Computed values

| crystal | space group | system | method | remark | average volume per atom [Å³/atom] | experiment |
|---|---|---|---|---|---|---|
| GeSe4Sn | P-42c | - | r²SCAN | - | 29 | - |
| GaSeTeTl | P-6m2 | (0001) plane strained biaxially by -4.5% | r2SCAN+D3(BJ) | - | 30 | - |
| Ga2GeN4Zn | I-42m | - | PET-OMat-S (machine-learned potential) | - | 12 | - |
| Ca2In | Cmcm | - | r²SCAN | doubtful: the cell's symmetry or starting geometry may have kept it from a lower structure | 33 | Ca2In (Pnma): volume = 32.53 Å³/atom (diffraction) |
| KLaO6SnZr | I-4 | - | MACE-MPA-0+D3(BJ) (machine-learned potential) | - | 14 | - |
| As4GeSnZn2 | I-42m | - | MACE-MPA-0 (machine-learned potential) | - | 25 | - |
| sodium lanthanum titanate (NaLaTi2O6) | P4/mmm | under uniaxial strain of -0.8% in the [110] direction | GGA-PBEsol | - | 11 | - |
| CN6O | Pnma | P = 1 GPa | r2SCAN+D3(BJ) | - | 12 | CN6O (Pnma) at ambient pressure: volume = 13.58 Å³/atom (150 K, diffraction) |